First-principles data

SnGe3 [P63mc], +1.5% uniaxial strain along [0001]
functional: DFT (PBE)
average volume per atom: 27 Å^3/atom

CdO6WZn2 [No. 44]
functional: LAK
remark: doubtful: it includes the strain energy of another functional's geometry
enthalpy of formation: -1.7 eV per atom

Lu2NdO6Y [No. 155]
functional: SevenNet-l3i5+D3(BJ) (machine-learned potential)
enthalpy of formation: -3.5 eV per atom

stannic oxide [No. 155]
functional: DFT-LDA
computed Eg (direct): 1.921 eV
measured: SnO2 (P42/mnm): band gap 3.5 eV (approximate)

Co4GeSi3 [No. 146], +0.5% isotropic strain within the (0001) plane
functional: DFT (PBEsol)
average volume per atom: 11 Å^3/atom

rock-salt erbium monoantimonide, -2% isotropic strain within the (111) plane
functional: DFT (PBE)
a: 6.223 Å
density: 7.980 g/cm^3
nearest-neighbor distance averaged over all atoms: 3.111 Å
shortest Sb–X distance (X in the first shell): 3.111 Å
longest center-to-vertex distance in the Sb coordination polyhedron: 3.111 Å
ε⊥ (normal to the (111) plane): 2.868 %
measured: unstrained ErSb (NaCl type, Fm-3m): a = 6.106 Å

L12 FePt3 [Pm-3m]
functional: optB88-vdW
remark: not the ground state
lowest optical phonon frequency at Γ (imaginary shown as negative): 97.76 cm-1

cadmium(II) selenide [No. 186]
functional: HSE06@PBE
computed band-gap energy: 1.2 eV
measured: CdSe (wurtzite, P63mc): band gap 1.73 eV

zircon-type scandium orthophosphate [No. 141], (001)-plane biaxial strain: +1%, cell clamped out of plane
functional: DFT-LDA
remark: doubtful
CBM effective mass: 2.16 mₑ

SrPdZnGe2 [I-4m2], +1.5% uniaxial strain along [100]
functional: PET-OMat-S (machine-learned potential)
average volume per atom: 20 Å^3/atom

CoLaSb3 [No. 12]
functional: MACE-MPA-0 (machine-learned potential)
average volume per atom: 25 Å^3/atom

AlGa3O6 [No. 8], uniaxial [010] strain of +1%
functional: GFN1-xTB (tight binding)
average volume per atom: 11 Å^3/atom

orthorhombic PtSi [Pnma], -3.6% biaxial strain in the (001) plane, other dimensions held
functional: DFT (PBEsol)
average DOS within approximately ±0.2 eV of the Fermi level: 0.235 states/eV per atom
strain energy: 58.55 meV/atom
⟨σ∥⟩ (tension positive): -19.06 GPa

BiCa2NbO6 [No. 25]
functional: HSE06@PBE
computed band-gap energy: 2.6 eV

Ag2KPS4 [No. 121], +1% isotropic strain within the (100) plane
functional: DFT (PBE)
mh* (harmonic average over directions): 0.726 mₑ

Si7Sn3 [No. 160]
functional: GFN1-xTB (tight binding)
c44: 25.68 GPa

CaHgNi [No. 62]
functional: DFT (PBE)
computed Eg sampled on the k-grid (possibly larger than the full-zone gap, set to 0 when less than 0.1 eV): 0.00 eV

GeSi [No. 40], uniaxial [100] strain of -0.8%
functional: DFT-LDA
computed band-gap energy: 0.3 eV
measured: Si0.5Ge0.5 (alloy, amorphous): optical gap 1.43 eV (film, hydrogenated a-Si,Ge:H, about 50 at.% Ge, magnetron sputtered, Tauc plot)

VCo2PdSi2 [P21/m]
functional: DFT (PBEsol)
average distance from the Pd site to its 5 nearest neighbors: 2.503 Å

Ge3N8Sn3 [No. 6], +2.25% isotropic strain within the (001) plane
functional: DFT (PBEsol)
a: 8.470 Å
unit cell dimension b: 3.319 Å
c-axis length: 8.391 Å
density: 5.562 g/cm^3
nearest-neighbor distance averaged over all atoms: 1.907 Å
shortest Sn–X distance (X in the first shell): 1.994 Å

La-438 [No. 139]
functional: DFT (PBE)
net spin moment: 0.1 Bohr magnetons per atom

orthorhombic silicon(IV) sulfide, at 4 GPa
functional: DFT-LDA
mh* (harmonic average over directions): 0.973 mₑ

Al2As6Ga3In [No. 8]
functional: r2SCAN meta-GGA
enthalpy of formation: -0.5 eV per atom

iron trigallide [No. 136], -1% isotropic strain within the (001) plane
functional: r2SCAN meta-GGA
average volume per atom: 15 Å^3/atom
measured: unstrained FeGa3 (P42/mnm): volume 16.12 Å³/atom (diffraction)